First-principles data

r²SCAN predicts that the tantalum tungsten carbide Ta$_3$W$_2$C$_5$ in R$\bar{3}$m (ε$_{biax}$ = +1.5% in the (0001) plane) has a V/N of 11.1 Å3/atom.
r²SCAN predicts that BaCaZr2O6 in P4/mmm has a V/N of 14.4 Å3/atom.
PBE predicts that ordered In$_{0.5}$Ga$_{0.5}$P$_{0.5}$Sb$_{0.5}$ in R3m has a V/N of 28.1 Å3/atom.
PET-OMat-S (machine-learned potential) predicts that the cadmium zinc sulfide Cd$_2$ZnS$_3$ in Imm2 (under 6 GPa) has a V/N of 22.0 Å3/atom.
MACE-MPA-0 (machine-learned potential) predicts that the lanthanum titanium cobalt oxide La$_2$TiCoO$_6$ in Fm$\bar{3}$m (under 4 GPa) has a V/N of 12.1 Å3/atom.
CHGNet 0.3.0+D3(BJ) (machine-learned potential) gives ordered GaTe$_{0.5}$Se$_{0.5}$ in R3m a V/N of 26.4 Å3/atom.
PET-OMAD-S+D3(BJ) (machine-learned potential) gives zinc dichloride (ZnCl$_2$) in R$\bar{3}$m a V/N of 19.9 Å3/atom. Experiment gives ZnCl2 (P21/c) a volume of 25.33 Å³/atom (diffraction).
PBE+U gives the gadolinium iron gallium sulfide Gd$_3$FeGaS$_7$ in P6$_3$ a V/N of 20.7 Å3/atom. When Gd3FeGaS7 (P63) is measured, the volume is 20.78 Å³/atom (293 K, diffraction).
r²SCAN gives IrPtSi2 in Pmn21 (+1% uniaxial strain along [100]) a V/N of 14.7 Å3/atom.
MEAM (force field) predicts that the Pt-Ni compound PtNi$_3$ in P2/m (under 4 GPa) (remark: doubtful: it relaxed to a cell whose proportions differ from the given one's by over 8%) has a V/N of 12.1 Å3/atom.
optB88-vdW gives the strontium tin niobium oxide Sr$_2$SnNbO$_6$ in P4/mmm a V/N of 14.0 Å3/atom.
r²SCAN gives cubic perovskite calcium ferrate(IV) a V/N of 10.6 Å3/atom.
EAM (force field) gives the Ta-W compound Ta$_2$W$_3$ in Fmmm (ε$_{biax}$ = -1.2% in the (010) plane) a V/N of 16.3 Å3/atom.
PBEsol gives TiSi$_2$O$_6$ in C2 (ε$_{biax}$ = -0.8% in the (001) plane) a V/N of 14.4 Å3/atom.
PBE predicts that GaInNAs in R3m has a V/N of 16.7 Å3/atom.
optB88-vdW predicts that CsCl-type AgLa has a V/N of 28.3 Å3/atom. In the lab, it shows a volume of 26.58 Å³/atom (diffraction).
PET-MAD-S 1.6 (machine-learned potential) gives the mercury lead selenide HgPbSe$_2$ in P3m1 a V/N of 34.6 Å3/atom.
PBE gives the cobalt nickel silicide CoNi$_3$Si$_2$ in P$\bar{3}$m1 a V/N of 10.9 Å3/atom.
RPBE gives bcc iron (under 6 GPa) a V/N of 11.3 Å3/atom. When Fe (Im-3m) at ambient pressure is measured, the volume is 11.84 Å³/atom (diffraction).
PET-OMat-S (machine-learned potential) gives CuAu-I ordered Ga$_{0.5}$In$_{0.5}$As in P$\bar{4}$m2 a V/N of 26.7 Å3/atom.
r²SCAN predicts that BiSb$_3$Se$_2$Te$_4$ in Imm2 (under 0.5 GPa) has a V/N of 30.3 Å3/atom.
PBEsol gives HfZrGe2O8 in I-4 (-1.5% uniaxial strain along [001]) a V/N of 10.3 Å3/atom.
PBE predicts that cubic perovskite cesium lead trifluoride (under 2 GPa) has a V/N of 22.5 Å3/atom. As measured, CsPbF3 (Pm-3m) at ambient pressure has a volume of 21.77 Å³/atom (diffraction).
SevenNet-l3i5 (machine-learned potential) gives VNiSi in F-43m a V/N of 13.7 Å3/atom.